Simulation summary

tetragonal LuNi2B2C (I4/mmm) by PBE+D3 -> sound velocity, longitudinal 5.93 km/s, transverse acoustic velocity 3.00 km/s, Debye temperature 453 K; vs lab value: Debye temperature = 360 K (calorimetric, specific heat)
Nb3Ir (Pm-3n) by revPBE+D3 -> sound velocity, longitudinal 5.80 km/s, transverse acoustic velocity 3.13 km/s, Debye temperature 405 K; vs lab value: Debye temperature = 409 K (polycrystal, calorimetric, low-temperature specific heat)
tetragonal YNi2B2C (I4/mmm) by rev-vdW-DF2 -> sound velocity, longitudinal 6.86 km/s, transverse acoustic velocity 3.50 km/s, Debye temperature 525 K; vs lab value: Debye temperature = 490 K (calorimetric, specific heat)
H-phase Ti2CS by BLYP -> sound velocity, longitudinal 8.46 km/s, transverse acoustic velocity 5.15 km/s, Debye temperature 718 K; vs lab value: longitudinal speed of sound = 8180 m/s (polycrystal), transverse speed of sound = 5248 m/s (polycrystal), Debye temperature = 765 K (hexagonal 211 MAX phase, ceramic, calorimetric, specific heat)
Ca2CuO3 (Immm) by revPBE+D3 -> sound velocity, longitudinal 6.92 km/s, transverse acoustic velocity 3.96 km/s, Debye temperature 555 K; vs lab value: Debye temperature = 521 K (single crystal, calorimetric, heat capacity)
tetragonal BaMn2As2 (I4/mmm) by PBE+U -> sound velocity, longitudinal 3.73 km/s, transverse acoustic velocity 2.06 km/s, Debye temperature 229 K; vs lab value: Debye temperature = 246 K (tetragonal ThCr2Si2-type, calorimetric, low-temperature heat capacity)
orthorhombic Sb2Se3 (Pnma) by PBE+D3 -> sound velocity, longitudinal 2.97 km/s, transverse acoustic velocity 1.64 km/s, Debye temperature 179 K; vs lab value: Debye temperature = 240 K (80 K)
hcp Ru (P63/mmc) by optB88-vdW -> sound velocity, longitudinal 6.83 km/s, transverse acoustic velocity 3.97 km/s, Debye temperature 546 K; vs lab value: longitudinal speed of sound = 6534 m/s (hcp), transverse speed of sound = 3.93 km/s (single crystal, 295 K), Debye temperature = 580 K (A3)
CdCr2Se4 spinel by revPBE+D3 (remark: D3 may have made this false) -> sound velocity, longitudinal 4.27 km/s, transverse acoustic velocity 1.94 km/s, Debye temperature 231 K; vs lab value: Debye temperature = 360 K (spinel, 90 K)
L12 ZrRh3 (Pm-3m) by revTPSS -> sound velocity, longitudinal 6.10 km/s, transverse acoustic velocity 3.42 km/s, Debye temperature 457 K; vs lab value: Debye temperature = 436 K (calorimetric)
hexagonal Os (P63/mmc) by RPBE -> sound velocity, longitudinal 5.76 km/s, transverse acoustic velocity 3.41 km/s, Debye temperature 462 K; vs lab value: longitudinal speed of sound = 5750 m/s (polycrystal, 293 K), transverse speed of sound = 3.34 km/s (hcp), Debye temperature = 500 K (compiled low-temperature limit)
V2CAs MAX phase by BEEF-vdW -> sound velocity, longitudinal 7.29 km/s, transverse acoustic velocity 4.16 km/s, Debye temperature 597 K; vs lab value: Debye temperature = 444 K (211 MAX phase, calorimetric)